DFT results

| compound | space group | experiment | functional | frequency of the most intense Raman mode above 50 cm⁻¹ [1/cm] | scattering efficiency S of the strongest band at Raman shifts above 50 cm⁻¹ [10⁻⁹ per cm and steradian] | total Raman scattering efficiency above 50 cm⁻¹ (excluding LO modes) [10⁻⁹ per cm and steradian] | Raman peak area ratio A$_{strongest}$/A$_{total}$ for non-LO modes above 50 cm⁻¹ [%] | maximum zone-center phonon frequency without the nonanalytic correction [1/cm] |
|---|---|---|---|---|---|---|---|---|
| SbCl$_{5}$·H$_{2}$O | P1, no. 1 | - | r²SCAN+D4 | 478 | 1121.5 | 2704.7 | 41 | 3771 |
| S$_{3}$O$_{4}$Cl$_{6}$ | C2, no. 5 | - | r²SCAN+D4 | 511 | 778.7 | 6202.6 | 13 | 1161 |
| RbBeVS4 | I-4 | - | r²SCAN+rVV10 | 438 | 2014.7 | 4927.1 | 41 | 626 |
| Li$_{3}$VO$_{4}$ (trilithium vanadate) | I$\bar{4}$2m, no. 121 | Li3VO4 (Pmn21): highest zone-centre phonon 884 cm⁻¹ (powder, infrared absorption) | r²SCAN | 839 | 172.3 | 334.4 | 52 | 839 |
| TiSiO$_{4}$ (titanium orthosilicate) | F$\bar{4}$3m, no. 216 | - | r²SCAN | 1094 | 47.5 | 143.3 | 33 | 1094 |